Simulation summary

nickel gold silicide (Ni2AuSi) in P4/mmm, using the Ni2AuGa cell parameters by OFR2 (remark: doubtful) => magnetization M 0.00 μB per atom
calcium vanadium oxide (Ca5VO6) in C2/m by PBEsol+SOC (remark: not the ground state) => magnetization M 0.25 μB per atom
copper gold fluoride (CuAuF4) in C2/m by PBEsol+SOC => magnetization M 0.00 μB per atom
InNbCu4 in F-43m by WC => magnetization M 0.26 μB per atom
defect chalcopyrite manganese thiogallate, -3% equibiaxial strain in (001) by GGA-PBEsol => magnetization M 0.71 μB per atom
MnFe2Co3 in P4/mmm by vdW-DF-C09 => magnetization M 2.23 μB per atom
Co2CuAl2 in Cm by HISS => magnetization M 0.73 μB per atom
ilmenite NiTiO3 in R-3, -0.5% uniaxial strain along [0001] by r2SCAN+rVV10 (remark: not the ground state) => magnetization M 0.40 μB per atom; vs experimental value: unstrained NiTiO3 (R-3): saturation moment per atom 0.446 μB (in a saturating field, 1.5 K, pulsed-field magnetisation)